bcc Fe (space group Im-3m) by DFT-PBE (remark: doubtful) => bulk elastic modulus 191 GPa [experiment: bulk modulus 169.8 GPa (293 K, soft)]
monoclinic NaO3Cl (space group No. 11) by DFT-PBEsol => bulk elastic modulus 25 GPa [experiment: NaO3Cl (P213): bulk modulus 25.9 GPa (single crystal, 298 K, from single-crystal elastic constants)]
cubic Ta3WC4 (space group No. 221) by r²SCAN+D3(BJ)+SOC => bulk elastic modulus 357 GPa
rhombohedral Hf3Ge3N8 (space group No. 166) by PET-OMAD-S (machine-learned potential) => bulk elastic modulus 216 GPa
tetragonal Cd2ZnS3 (space group No. 119) by PET-MAD-S 1.6 (machine-learned potential) => bulk elastic modulus 64 GPa
Ag2InSbO5 (space group P4mm) by CHGNet 0.3.0 (machine-learned potential) => bulk elastic modulus 86 GPa
NbN (space group Fm-3m) by DFT-PBE => bulk elastic modulus 309 GPa [experiment: bulk modulus 319 GPa (on a polycrystal)]
trigonal ZrSi3C4 (space group No. 156) by SevenNet-0 (machine-learned potential) => bulk elastic modulus 199 GPa
tetragonal Mo2ZrSi2 (space group No. 139) by SevenNet-l3i5 (machine-learned potential) => bulk elastic modulus 178 GPa
trigonal MgGeNSb (space group No. 156) by DFT-PBE => bulk elastic modulus 49 GPa
diamond-cubic Ge (space group Fd-3m) by WC => bulk elastic modulus 68 GPa [experiment: bulk modulus 77.2 GPa (isothermal)]
rhombohedral Al2PAs (space group No. 160) by DFT (LDA) => bulk elastic modulus 80 GPa
cubic AlMn (space group No. 221) by SevenNet-l3i5 (machine-learned potential) (remark: doubtful: the cell is unstable against strain in DFT) => bulk elastic modulus 112 GPa
NaCu2 (space group Fd-3m), on the lattice of NaAg2 by DFT-PBEsol => bulk elastic modulus 11 GPa
InN (space group F-43m) by DFT-PBEsol => bulk elastic modulus 135 GPa [experiment: InN (wurtzite, P63mc): bulk modulus 126 GPa]
hexagonal PdPtSi (space group No. 189) by PET-OMat-S (machine-learned potential) => bulk elastic modulus 189 GPa
hexagonal SiGe (space group No. 194) by DFT (LDA) => bulk elastic modulus 85 GPa
Ga2AlSb3 (space group P3m1) by DFT-PBEsol => bulk elastic modulus 53 GPa
wurtzite GaP (space group No. 186) by DFT-PBE => bulk elastic modulus 76 GPa [experiment: GaP (cubic, F-43m): bulk modulus 89 GPa]
rock-salt NaF (space group Fm-3m) by DFT-PBEsol => bulk elastic modulus 49 GPa [experiment: bulk modulus 46.5 GPa (NaCl structure, 298 K, adiabatic)]
rhombohedral Co3PdSi4 (space group No. 146) by PET-OMat-S (machine-learned potential) => bulk elastic modulus 199 GPa
rhombohedral SnPbSi6 (space group No. 160) by DFT-r2SCAN => bulk elastic modulus 74 GPa
rhombohedral TiNbCSi (space group No. 160) by PET-OMAD-S (machine-learned potential) => bulk elastic modulus 172 GPa
orthorhombic YGa2N3 (space group No. 71) by PET-OMAD-S (machine-learned potential) => bulk elastic modulus 191 GPa
alpha-Sn by DFT (LDA) => bulk elastic modulus 46 GPa [experiment: bulk modulus 43 GPa (diamond cubic (alpha))]
Zr3Hf3N8 (space group Imm2) by PET-OMAD-S (machine-learned potential) => bulk elastic modulus 212 GPa
SnSeTe (space group P3m1), on the lattice of ZrSeTe by PBE+D3(BJ) => bulk elastic modulus 41 GPa
Ga2AlNAs2 (space group P3m1) by MACE-MPA-0 (machine-learned potential) => bulk elastic modulus 83 GPa
orthorhombic TaNbP2 (space group No. 44) by DFT-PBE => bulk elastic modulus 197 GPa
hexagonal PdZn3 (space group No. 187) by CHGNet 0.3.0 (machine-learned potential) (remark: doubtful: it relaxed to a cell whose proportions differ from the given one's by over 8%) => bulk elastic modulus 80 GPa
trigonal Al4PAs2Sb (space group No. 156) by DFT-r2SCAN => bulk elastic modulus 72 GPa
monoclinic ZnGeO3 (space group No. 12) by DFT-PBE => bulk elastic modulus 140 GPa